InCu2Sb (indium copper antimonide) [P-6m2, No. 187] by DFT (PBEsol) => compression modulus 92 GPa
intermetallic Au2CuIn [P-6m2, No. 187] by PET-OMAD-S (machine-learned potential) => compression modulus 119 GPa
w-boron nitride [P6_3mc, No. 186] by rev-vdW-DF2 => compression modulus 375 GPa [experimental value: bulk modulus = 400 GPa (wurtzite, 300 K)]
half-Heusler MgPdSb [F-43m] by PET-OMAD-S (machine-learned potential) => compression modulus 84 GPa
Heusler TiCu2In [Fm-3m, No. 225] by PET-OMAD-S (machine-learned potential) => compression modulus 125 GPa
zinc-blende ZnS [F-43m, No. 216] by PET-OMAD-S (machine-learned potential) => compression modulus 76 GPa [experimental value: bulk modulus = 76.6 GPa (β)]
TaN [I41md] by DFT (PBEsol) => compression modulus 363 GPa [experimental value: TaN (phase not stated): bulk modulus = 288 GPa]
TaMo3N4 [P-6m2] by MACE-MPA-0 (machine-learned potential) => compression modulus 392 GPa
NaInSe2 [R-3m] by DFT (PBEsol) => compression modulus 42 GPa
zinc-blende gallium monophosphide by DFT (PBEsol) => compression modulus 85 GPa [experimental value: bulk modulus = 88.7 GPa]
alpha-calcium difluoride by DFT (PBEsol) => compression modulus 87 GPa [experimental value: bulk modulus = 83 GPa (fluorite)]
ordered Ge0.125Si0.875 [P3m1, No. 156] by PET-OMAD-S (machine-learned potential) => compression modulus 83 GPa
wurtzite beryllium monoxide, -0.5% biaxial strain in the (0001) plane by DFT (PBEsol) => compression modulus 226 GPa [experimental value: unstrained BeO (P63mc): bulk modulus = 220 GPa (room temperature or extrapolated to static limit)]
SrHBr (strontium hydride bromide) [P4/nmm, No. 129] by PET-OMAD-S (machine-learned potential) => compression modulus 36 GPa
TlSe-type thallium indium sulfide by DFT (PBEsol) => compression modulus 33 GPa
SrPb3Te4 (strontium lead telluride) [Pm-3m, No. 221] by DFT (PBE) => compression modulus 37 GPa
MgO [Fm-3m] by DFT (PBEsol) => compression modulus 161 GPa [experimental value: bulk modulus = 162 GPa (300 K)]
T2-MgAl2C2, -1.6% biaxial strain in the (11-20) plane by DFT (PBEsol) => compression modulus 152 GPa
CsRb3Pd2C4 [Cm] by DFT (PBEsol) => compression modulus 34 GPa
ordered TlIn0.5Ga0.5Se2 [I-42m, No. 121] by DFT (PBEsol) => compression modulus 31 GPa
B2AsSb [P-4m2, No. 115], +2% biaxial strain in the (100) plane by DFT (PBEsol) => compression modulus 103 GPa
ordered Ta0.5Nb0.5 [Pm-3m, No. 221] by DFT (PBEsol) => compression modulus 196 GPa
InAlO3 [R3m] by DFT (PBE) => compression modulus 183 GPa
GeSi2 [P3m1, No. 156] by PET-OMAD-S (machine-learned potential) => compression modulus 80 GPa
CuAu-ordered GaP0.5As0.5, -2% biaxial strain in the (001) plane by DFT (PBEsol) => compression modulus 85 GPa
rock-salt aluminium nitride by PET-OMAD-S (machine-learned potential) => compression modulus 252 GPa [experimental value: bulk modulus = 304 GPa (shock compression equation of state)]
ordered Mg0.5Zn0.5Te [P-4m2, No. 115] by DFT-LDA => compression modulus 46 GPa
intermetallic MgLi2In [Fm-3m, No. 225] by DFT (PBEsol) => compression modulus 33 GPa
Lu2ZrB6 (lutetium zirconium boride) [R-3m, No. 166] by PET-OMAD-S (machine-learned potential) => compression modulus 174 GPa
zinc-blende magnesium telluride by PET-OMAD-S (machine-learned potential) => compression modulus 40 GPa
TiWCo6 [P-6m2] by DFT (PBEsol) => compression modulus 278 GPa
ordered Si0.5Ge0.25Sn0.25 [P-4m2, No. 115], -1% biaxial strain in the (001) plane by DFT (PBEsol) => compression modulus 73 GPa